PBE run on MnFe₄Co₃ (Pm), -1% strain applied along the [001] axis finished: magnetic moment = 2.16 μ_B/atom
PBEsol run on Ru₃Co₂Ni (P-3m1), in the Fe₃Co₂Ni lattice finished: magnetic moment = 0.47 μ_B/atom
PBE run on LiNd2AgBi4 (P-4m2) finished: magnetic moment = 0.83 μ_B/atom
PBE run on MnS2 (Fd-3m), -0.75% uniaxial strain along [111] finished: magnetic moment = 0.96 μ_B/atom
LDA run on Pt₄GeV (P-6m2), ε_biax = +2.4% in the (0001) plane finished: magnetic moment = 0.19 μ_B/atom
PBEsol run on Heusler TiCo₂Sn finished: magnetic moment = 0.48 μ_B/atom; vs experiment: saturation moment per atom 0.482 μB (L2_1)
r2SCAN run on Mn₅FeSn₂ (Amm2), under an applied pressure of 10 GPa finished: magnetic moment = 1.48 μ_B/atom
LAK run on GdScO3 (Pnma) finished: magnetic moment = 1.40 μ_B/atom
r2SCAN run on MnCoNiAl (P4mm) finished: magnetic moment = 1.24 μ_B/atom; vs experiment: MnCoNiAl (alloy, Pm-3m): saturation moment per atom 1.175 μB (5 K, magnetisation isotherm to 50 kOe)
PBE+U run on O3-type NaCrO₂ (remark: not the ground state) finished: magnetic moment = 0.75 μ_B/atom
PBE run on V₆GaSi (Pm-3), ε_biax = -1.5% in the (001) plane finished: magnetic moment = 0.00 μ_B/atom
PBEsol run on B2 NiMn, under an applied pressure of 16 GPa finished: magnetic moment = 2.12 μ_B/atom
PBEsol run on Mn₇FeNi₈ (Fmmm) finished: magnetic moment = 2.14 μ_B/atom
PBE run on KCo₂Hg₉ (P6/mmm), uniaxially strained by +2% along [1-100], zero transverse strain finished: magnetic moment = 0.20 μ_B/atom
PBEsol run on Fe5Co6Pt2Ni (P4mm), +3% uniaxial strain along [110] finished: magnetic moment = 1.80 μ_B/atom
PBE+U run on MnCo₂P₂O₈ (P2₁/c) finished: magnetic moment = 0.00 μ_B/atom